First-principles data

Compound & Space group & System & Theory & Remark & Highest-frequency Γ mode without LO–TO splitting [1/cm] & observed \\
\hline
Ga$_3$P$_2$Sb & Cm & - & DFT-r2SCAN & without LO-TO splitting & 367 & Ga3P2Sb (alloy, F-43m): highest zone-centre phonon 335 cm⁻¹ (film, Raman scattering) \\
VCrPt4 & Pmmm & +3% uniaxial strain along [010] & DFT-r2SCAN & doubtful; without LO-TO splitting & 228 & - \\
Ti$_4$Cu$_3$Hg & I4/mmm & - & MACE-MPA-0 (machine-learned potential) & without LO-TO splitting & 277 & - \\
CdO & R3m & +2% uniaxial strain parallel to [0001] & DFT (LDA) & without LO-TO splitting & 474 & unstrained CdO (rocksalt, Fm-3m): highest zone-centre phonon 262 cm⁻¹ (infrared measurements) \\
ZnWS4 & C2/c & - & rVV10 & without LO-TO splitting & 428 & - \\
K$_2$LiScI$_2$Br$_4$ & I4/m & -1.5% (110) biaxial strain & DFT-r2SCAN & without LO-TO splitting & 267 & - \\
Ba$_2$NH & P-3m1 & - & PET-MAD-S 1.6 (machine-learned potential) & without LO-TO splitting & 703 & - \\
Bi$_3$InS$_6$ & R3m & +1.5% (0001) biaxial strain & r2SCAN+D3(BJ) & without LO-TO splitting & 269 & - \\
GaB$_2$P$_3$ & P3m1 & - & DFT-PBEsol & without LO-TO splitting & 750 & - \\
CuPt$_4$ & I4/m & +1.6% (001) biaxial strain & DFT-PBEsol & without LO-TO splitting & 183 & - \\
Mg$_4$GeS$_2$O$_3$ & Cm & - & DFT-r2SCAN & without LO-TO splitting & 623 & - \\
Mo$_2$GaC MAX phase & - & +2% (0001) biaxial strain, out-of-plane dimension fixed & MACE-MPA-0 (machine-learned potential) & without LO-TO splitting & 384 & - \\
BaSiN$_2$ & I-42d & +0.8% (110) biaxial strain & PET-OMat-S (machine-learned potential) & without LO-TO splitting & 929 & - \\
LiVCoAl & F-43m & -2.4% (001) biaxial strain & DFT-PBEsol & without LO-TO splitting & 548 & - \\
Ta$_2$CdCl$_6$ & C2/m & - & rVV10 & without LO-TO splitting & 341 & - \\
kotulskite (PdTe) & P6$_3$/mmc & -0.5% (0001) biaxial strain & rev-vdW-DF2 & without LO-TO splitting & 161 & - \\